MACE-MPA-0 (machine-learned potential) predicts that LiBaGaP2 (I-4m2, No. 119) (-1% uniaxial strain parallel to [001]) has a cell volume per atom of 21.8 Å³ per atom.
PET-OMat-S+D3(BJ) (machine-learned potential) predicts that ordered WS1.5Te0.5 (Pmc21, No. 26) has a cell volume per atom of 19.5 Å³ per atom.
DFT-PBEsol gives Pb2ZrTiO6 (Pmm2, No. 25) (starting from the Pm structure) a cell volume per atom of 13.6 Å³ per atom.
DFT-PBE gives ordered TiSi0.5Ge0.5 (Pmmm, No. 47) ((001) plane strained biaxially by +1%) a cell volume per atom of 15.5 Å³ per atom.
PET-OMat-S+D3(BJ) (machine-learned potential) gives Ba2ZrSnO6 (P4/mmm, No. 123) ((001) plane strained biaxially by +1%) a cell volume per atom of 14.9 Å³ per atom.
DFT (LDA) gives MnFePtNi (Pmmm) a cell volume per atom of 11.8 Å³ per atom.
DFT-PBE gives KYS2 (R-3m, No. 166) (3 GPa) a cell volume per atom of 24.5 Å³ per atom. In experiments on KYS2 (R-3m) at ambient pressure, the volume is 25.54 Å³/atom (293 K, diffraction).
PBE+U predicts that Na6TiMn2F18 (P-3m1, No. 164) has a cell volume per atom of 13.8 Å³ per atom.
rigid-ion Morse (force field) gives Ti3GeO8 (P3m1, No. 156) ((11-20) plane strained biaxially by -1%) a cell volume per atom of 22.4 Å³ per atom.
PET-MAD-S 1.6 (machine-learned potential) gives layered LiTiO2 (+0.8% uniaxial strain parallel to [1-100]) a cell volume per atom of 9.0 Å³ per atom.
rVV10 predicts that Sn4SiC3 (Pmm2, No. 25) (1 GPa) has a cell volume per atom of 19.2 Å³ per atom.
DFT-PBE predicts that FeBC (P63mc, No. 186) ((11-20) plane strained biaxially by +0.5%) has a cell volume per atom of 8.1 Å³ per atom.